Calculated properties

Ga2YZn2 (space group P4/nmm, #129), (100) face, 4.1 Å slab | DFT-HSE06 | computed bandgap energy 0.00 eV
Mo2Re2S5Te3 (space group Pm, #6), O at the S position (OS) (site 4 of 5), 1 of 10 replaced | rVV10 | density of states N(E) averaged over approximately EF ± 0.4 eV 0.475 states/eV per atom
BeCdSe2 (space group Pmc2_1, #26), (110) face, 13.5 Å slab | r2SCAN-L | computed direct gap Eg,dir 2.125 eV
Ti3Nb2Ru5 (space group P-1), Zr substituting for Nb, 1 in 6 | DFT-HSE06 | energy of substitution -0.93 eV
2H-barium nickelate, Pb at the Ni position (PbNi), 1 of 6 replaced | DFT-r2SCAN | computed largest energy gap near the Fermi level 1.729 eV | computed gap between the highest occupied and lowest unoccupied levels 1.729 eV
HfMoN6Ti4 (space group C2/m, #12) | DFT-HSE06 | density of states N(E) averaged over approximately EF ± 0.4 eV 0.302 states/eV per atom
In2PSb (space group P1), neutral P vacancy (site 1 of 2), 36-atom cell, from the pure elements | DFT-HSE06 (remark: doubtful: it includes the strain energy of another functional's geometry) | ΔEf 2.41 eV
P2SrZn2 (space group P-3m1, #164), (11-20) face, 4.0 Å slab | DFT-HSE06 | computed direct gap Eg,dir 2.190 eV; vs lab value: bulk P2SrZn2 (P-3m1): smallest direct gap 1.89 eV (powder, diffuse reflectance)
Ca3N6YZr2 (space group C2/m, #12) | PET-MAD-S 1.6 (machine-learned potential) (remark: without LO-TO splitting) | highest-frequency Γ mode without LO–TO splitting 600 1/cm
Ni5PV (space group P4/mmm, #123) | DFT (LDA) | density of states N(E) averaged over approximately EF ± 0.4 eV 1.017 states/eV per atom | spin polarisation near the Fermi level 15.25 % | largest atomic spin magnetic moment 0.461 μB
NiTi (space group Pnma, #62) | r2SCAN+SOC | density of states N(E) averaged over approximately EF ± 0.4 eV 0.864 states/eV per atom
Mo3NbS8, free-standing 2D crystal | optB88-vdW | WF 6.06 eV
L12 titanium trialuminide, (111) face, 4.6 Å slab | rev-vdW-DF2 (remark: doubtful: it includes the strain energy of another functional's geometry) | surface energy 1.42 J/m2
BCaRu (space group P4/nmm, #129) | PET-OMat-S (machine-learned potential) | cell volume per atom 21.9 Å³ per atom
La2ZnPtO6 (space group C2/m) | DFT-HSE06 | computed largest energy gap near the Fermi level 3.362 eV | computed gap between the highest occupied and lowest unoccupied levels 3.362 eV
MoN6Ta5 (space group P31m, #157), neutral vacant N site (VN) (next to 5 Ta), 36-atom supercell | DFT-PBEsol | density of states N(E) averaged over approximately EF ± 0.4 eV 0.283 states/eV per atom